First-principles data

orthorhombic B4V3 in Immm, pressure: 2 GPa by PBEsol => average volume per atom 8.3 A^3/atom [lab value: B4V3 (Immm) at ambient pressure: volume 8.52 Å³/atom (diffraction)]